First-principles data

Tersoff (force field) predicts that orthorhombic SiO2 (No. 46) (ε_biax = +1.5% in the (001) plane) has a V/N of 19 A^3/atom. Experimentally, unstrained SiO2 (P3121) has a volume of 12.62 Å³/atom (diffraction).
PET-OMat-S (machine-learned potential) gives monoclinic Fe4Co2PtNi (No. 12) (ε_biax = -1% in the (001) plane) a V/N of 12 A^3/atom.
PBEsol gives Zn2HfGeO6 (R3) a V/N of 10 A^3/atom.
PBE gives WMoSi4 (C2/m) (+2.25% biaxial strain in the (001) plane) a V/N of 14 A^3/atom.
PET-OMAD-S (machine-learned potential) gives triclinic Mg4SnGeSi2N8 (No. 1) (under uniaxial strain of +2.25% in the [100] direction) a V/N of 12 A^3/atom.
PBE predicts that Dy4V6Os7 (Im-3m) has a V/N of 18 A^3/atom.
PET-OMat-S+D3(BJ) (machine-learned potential) predicts that cubic K3SbCl6 (No. 225) has a V/N of 34 A^3/atom.
Vashishta (force field) predicts that hexagonal SiC (No. 186) has a V/N of 10 A^3/atom. In experiments on SiC (R3m), the volume is 10.33 Å³/atom (diffraction).
LDA predicts that 1T-HfS2 (No. 164) (ε_biax = -3% in the (0001) plane) has a V/N of 20 A^3/atom.
PBE gives cubic Pr3CdC (No. 221) a V/N of 26 A^3/atom.
PET-OMat-S (machine-learned potential) predicts that orthorhombic InAlAsSb (No. 25) has a V/N of 30 A^3/atom.
PBE gives monoclinic TaMo2Cu2Al6 (No. 8) (ε_biax = +1.6% in the (001) plane) a V/N of 15 A^3/atom.
MACE-MPA-0+D3(BJ) (machine-learned potential) predicts that delafossite AgCoO2 (R-3m) has a V/N of 11 A^3/atom.
MACE-MPA-0 (machine-learned potential) predicts that monoclinic SnGeSi4N8 (No. 6) (ε_biax = +1% in the (001) plane) has a V/N of 12 A^3/atom.
PBE+U predicts that K2V9O19 (C2/m) has a V/N of 12 A^3/atom.
AM05 gives rocksalt TiC a V/N of 10 A^3/atom. Experimentally, it has a volume of 10.13 Å³/atom (diffraction).
rVV10 predicts that Y2Ge2Te5 (P-3m1) has a V/N of 32 A^3/atom.
PBEsol gives monoclinic ZrTiSiGe (No. 6) a V/N of 17 A^3/atom.
LDA gives SnGeSi6 (Cm) (Cm order with 67% unlike pairs) a V/N of 21 A^3/atom.
PBE+U gives hexagonal EuZn5Ga (No. 194) a V/N of 18 A^3/atom.
revTPSS gives tetragonal PbTiO3 (P4mm) (+0.8% biaxial strain in the (001) plane) a V/N of 12 A^3/atom. Experimentally, unstrained PbTiO3 (P4mm) has a volume of 12.62 Å³/atom (298 K, diffraction).
PET-OMAD-S (machine-learned potential) gives Cr3Si-type Nb3Si (P = 8 GPa) a V/N of 16 A^3/atom. In experiments on Nb3Si (Pm-3m) at ambient pressure, the volume is 18.79 Å³/atom (diffraction).
optB88-vdW gives rhombohedral Lu2S3 (No. 167) a V/N of 24 A^3/atom.
PBE gives tetragonal VIr5Ag2B2 (No. 127) a V/N of 13 A^3/atom.